Calculated properties

Q: What does PBEsol give for tetragonal MnLiAs (space group P4/nmm)?
A: The cell volume per atom is 16.7 Å³ per atom.
In experiments on it, the volume is 18.72 Å³/atom (diffraction).

Task: estimate the r²SCAN+D3(BJ) result for As2OS2 (space group P4/nmm).
Answer: cell volume per atom 16.6 Å³ per atom

Q: What does HSE06+D3 give for orthorhombic SO2 (space group Aea2)?
A: The cell volume per atom is 19.0 Å³ per atom.
Measurements on it find a volume of 18.45 Å³/atom (143 K, diffraction).

Task: estimate the PBEsol result for orthorhombic Ba2HgSbBi (space group Cmc21) ((001) plane strained biaxially by -0.75%).
Answer: cell volume per atom 37.1 Å³ per atom

Q: What does PET-OMat-S (machine-learned potential) give for Mg2GeSiP4 (space group I-4)?
A: The cell volume per atom is 21.9 Å³ per atom.

Task: estimate the HSE06 result for rhombohedral HgCd4Se2Te3 (space group R3m).
Answer: cell volume per atom 32.8 Å³ per atom

Task: estimate the HSE06+D3 result for orthorhombic POBr3 (space group Aem2).
Answer: cell volume per atom 33.2 Å³ per atom
Experimentally, POBr3 (Pnma) has a volume of 29.13 Å³/atom (diffraction).

Task: estimate the r²SCAN+D3(BJ) result for rhombohedral GaAlSe2Te (space group R3m) (at 8 gigapascals).
Answer: cell volume per atom 20.4 Å³ per atom